Simulation summary

1. Cu5SeS4 (space group P-1): r2SCAN+rVV10 magnetic moment 0.00 μB/atom
2. MnFeRuO6 (space group P312): r2SCAN+U largest atomic moment 3.97 μB, magnetisation 0.13 T, lead of parallel spins over the best other order -137 meV per magnetic atom
3. TiCr2CN2 (space group P-3m1): r2SCAN meta-GGA bulk modulus 249 GPa
4. Ru2ScSmSi2 (space group P4/nmm): r2SCAN meta-GGA bulk modulus 103 GPa
5. ReHgCl6 (space group C2): r2SCAN+rVV10 density 4.78 g/cm³, energy above competing phases -16 meV/atom, cohesive energy 2.97 eV/atom
6. GaLaCa2S5 (space group Pnma): r2SCAN meta-GGA density 3.54 g/cm³, energy above competing phases 73 meV/atom, cohesive energy 4.82 eV/atom
7. AlMn3NaO8 (space group R-3m): a learned potential, Reuss's bound at 300 K, on a structure that the potential relaxed and DFT didn't Reuss bulk modulus at 300 K by a learned potential 123.5 GPa
8. SnC (space group R-3m): r2SCAN+rVV10 calculated band gap 0.00 eV
9. Ag2CuO(SeO3) (space group P-1): r2SCAN+rVV10 magnetic moment 0.00 μB/atom
10. L12 Ni3Co (space group Pm-3m): r2SCAN meta-GGA largest atomic moment 2.08 μB, magnetisation 1.14 T, size of the spin polarisation at Fermi level 80 %, lead of parallel spins over the best other order 70 meV per magnetic atom [expt.: Ni3Co (alloy, Fm-3m): saturation moment per atom 0.9625 μB (magnetic induction); Ni3Co (Fm-3m): ordered moment 1.9 μB (for Co, neutron diffraction)]
11. PbFe2O4 (space group P21): HSE06 hybrid DFT volume 15.7 Å³/atom
12. Au2VN (space group I4/mmm): r2SCAN meta-GGA (remark: the magnetic order is undecided) magnetic moment 0.00 μB/atom
13. VFe4Co3Be16 (space group P-43m): r2SCAN meta-GGA shear modulus 152 GPa, Young's modulus 341 GPa
14. Cu2LaCaO4 (space group Pmma): HSE06 hybrid DFT largest atomic moment 0.67 μB, magnetisation 0.00 T, lead of parallel spins over the best other order -195 meV per magnetic atom
15. Y2Te2S (space group Fddd): r2SCAN+rVV10 density 4.97 g/cm³, energy above competing phases 25 meV/atom, cohesive energy 5.26 eV/atom
16. BaSrLa4Re8O24 (space group Pm): HSE06 hybrid DFT magnetic moment 0.00 μB/atom
17. CoTaAs2 (space group Pnma): GGA-PBEsol volume 15.7 Å³/atom
18. TaSc2MgS6 (space group C2/m): r2SCAN+rVV10 formation energy -1.78 eV/atom
19. HfNbMn2 (space group I4/mmm): r2SCAN meta-GGA shear modulus 69 GPa, Young's modulus 172 GPa
20. HgPtCs2 (space group Cmcm): r2SCAN meta-GGA formation energy -0.19 eV/atom
21. Y5N4 (space group R-3m): r2SCAN meta-GGA (remark: the magnetic order is undecided) largest atomic moment 0.11 μB, magnetisation 0.05 T, size of the spin polarisation at Fermi level 8 %
22. MoCaO3 (space group P-1): r2SCAN+rVV10 density 4.99 g/cm³, energy above competing phases 128 meV/atom, cohesive energy 5.92 eV/atom [expt.: MoCaO3 (perovskite type, Pnma): density 5.171 g/cm³ (X-ray cell volume)]
23. Mo2C (space group P-31m): r2SCAN meta-GGA volume 12.4 Å³/atom
24. Ba8Se5S2 (space group I4/mmm): r2SCANh mass that the first step gives off as Se 25.4 %
25. Co2Ni3In (space group Cm): r2SCAN meta-GGA volume 12.5 Å³/atom
26. FeLiS2 (space group R3m): r2SCANh largest atomic moment 3.63 μB, magnetisation 0.00 T, lead of parallel spins over the best other order -183 meV per magnetic atom
27. Sn2ZnHgSb4 (space group I-4), (121) face: r2SCAN+rVV10 surface energy 0.55 J/m2
28. Au5Pd3 (space group P-6m2): r2SCAN meta-GGA volume 16.6 Å³/atom
29. CuTiSr (space group I4/mmm): r2SCAN meta-GGA largest atomic moment 0.08 μB, magnetisation 0.03 T, size of the spin polarisation at Fermi level 2 %
30. ZnSi2Bi2 (space group P1): r2SCAN+rVV10 volume 25.3 Å³/atom
31. Fe21Zn2Mg7O39N (space group Cm): r2SCAN meta-GGA largest atomic moment 3.91 μB, magnetisation 1.17 T, lead of parallel spins over the best other order -158 meV per magnetic atom
32. Nb2Te (space group P4/nmm): r2SCAN+rVV10 density 8.03 g/cm³, energy above competing phases 3 meV/atom, cohesive energy 5.70 eV/atom, states at Fermi level 0.74 per eV per atom